Calculated properties

| Formula | Space group | Case | expt. | Theory | Remark | Result |
|---|---|---|---|---|---|---|
| InAlP2 | R3m | (11-20) surface, 8.0 Å film | Al0.5In0.5P (alloy, F-43m): smallest direct gap 2.61 eV (film, 6e+17 carriers per cm³, p-type cladding layer in laser structure, photoreflectance) | DFT (LDA) | - | computed lowest direct bandgap 1.563 eV |
| Sb4S3SeTe2 | - | neutral Te vacancy (6-fold site) in a sheet, 20-atom cell | - | HSEsol | doubtful: the step to a band edge, which was taken from another method's bands, may not hold here | computed highest occupied to lowest unoccupied eigenvalue gap 0.000 eV |
| ScInN2 | #166 | - | - | DFT-PBE | - | computed Eg 1.89 eV |
| NiCuAl3 | P3m1 | (11-20) surface, 8.1 Å film | - | DFT-PBE | doubtful: it includes the strain energy of another functional's geometry | surface energy per unit area 1.33 J m⁻² |
| (010)-oriented CoFe surface | #11 | 12.0 Å film | - | DFT-PBE | - | magnetization M 2.27 Bohr magnetons per atom |
| (11-20)-oriented hexagonal FeTe surface | #194 | 8.0 Å film | FeTe (P4/nmm): work function 4.43 eV (film, 10 layers, (001) face, UPS) | DFT-PBEsol | - | vacuum work function 4.57 eV |
| Ni2TaCo6Al3 | #25 | - | - | DFT (LDA) | - | magnetization M 0.35 Bohr magnetons per atom |
| CdZnO2 | #156 | Al-on-Zn substitution, under -2.4% of biaxial strain in the (0001) plane (on the ordered crystal's own axes), 1 in 9 | - | DFT-PBEsol | - | computed highest occupied to lowest unoccupied eigenvalue gap 0.000 eV |
| CuAlSiSe4 | #5 | Ag-on-Cu substitution, 1 in 6 | - | DFT-PBE | - | length of lattice vector a 7.819 angstrom; lattice constant b 10.86 angstrom; unit cell dimension c 8.041 angstrom; ⟨d⟩ from the doped site to its 4 NNs 2.615 angstrom; relative change in volume per atom 1.432 % |
| (110)-oriented Na4H3F surface | #123 | 9.5 Å film | - | DFT-PBEsol | - | surface energy per unit area 0.24 J m⁻² |
| CdZn3O4 | #156 | neutral O monovacancy (site 3 of 8), 48-atom cell | CdZn3O4 (alloy, P63mc): band gap 2.46 eV (film, near-band-edge luminescence) | HSE03 | - | computed largest gap near EF 0.846 eV; computed highest occupied to lowest unoccupied eigenvalue gap 0.846 eV |
| TiTaSi4 | #22 | Mo-on-Ti substitution, 1 in 6 | - | PET-OMat-S (machine-learned potential) | - | ΔE_sub 0.32 eV |
| (100)-oriented AgIn surface | #12 | 9.6 Å film | - | optB88-vdW | doubtful: it includes the strain energy of another functional's geometry | surface energy per unit area 0.55 J m⁻² |
| TbYAl8 | Imm2 | - | - | PET-OMat-S (machine-learned potential) | - | bulk modulus 75 GPa |
| Ti4C3N | #166 | - | - | DFT-PBE | - | density of electronic states g(E) within roughly 0.2 eV on either side of the Fermi level 0.204 states/eV per atom |
| Ga2TeSSe | Cc | - | - | PBE+D2 | - | conduction-band effective mass 0.16 m_0 |